Sr2CaWO6 (space group P21/c, monoclinic), using the r²SCAN-relaxed structure by LC-ωPBE => calculated direct gap Eg^dir 10.21 eV; vs experiment: band gap = 3.6 eV (powder, diffuse reflectance)
Cr2AlC MAX phase by r2SCAN+D3 => elastic modulus C33 361 GPa, elastic modulus C44 136 GPa, elastic modulus C66 146 GPa
FeB-type YNi by BLYP => V/N 21.0 Å^3/atom; vs experiment: volume = 20.34 Å³/atom (diffraction)
zircon-type TmPO4 by LDA => V/N 11.1 Å^3/atom; vs experiment: volume = 11.62 Å³/atom (diffraction)
B2 TmCd by r2SCAN+rVV10 => longitudinal elastic wave velocity 3.45 km/s, shear sound velocity 1.88 km/s, Debye temp. 210 K
hedenbergite (CaFeSi2O6) by r2SCAN, Reuss's bound, as under hydrostatic pressure => K0 114 GPa; vs experiment: bulk modulus = 117 GPa (hedenbergite, single crystal, 298 K, X-ray diffraction)
K3B6O10Br (space group R3m, rhombohedral) by RPBE => calculated direct gap Eg^dir 5.38 eV
Fe2Ge3 (space group P-4c2) by MS2 => heat of formation -0.11 eV atom⁻¹